Within HSE03, TaGeP (P4/nmm) is found to have a density of states within about 0.2 eV of the Fermi energy of 0.155 states/eV per atom, a Voigt–Reuss–Hill shear modulus of 119.6 GPa, an E_VRH of 292.7 GPa, a second-order elastic constant C11 of 318.9 GPa, a second-order elastic constant C12 of 104.5 GPa and a second-order elastic constant C13 of 78.83 GPa.
Within r2SCAN meta-GGA, fluorite CaF2 (remark: doubtful) is found to have a direction-averaged lattice contribution to the thermal conductivity at 300 K of 10.96 W/mK and a mean phonon thermal conductivity κph at 300 K, excluding phonon-isotope scattering of 11.02 W/mK. Measurements on CaF2 (Fm-3m) find a thermal conductivity of 9.7 W/(m K) (295 K, two-strip method).
Within rVV10, CuIrHf (Cmcm) (remark: doubtful: it includes the strain energy of another functional's geometry) is found to have a heat of formation of -0.60 eV per atom.
AlGa4P4Sb (Imm2) was studied in DFT (PBEsol), where its heat of formation equals -0.33 eV per atom.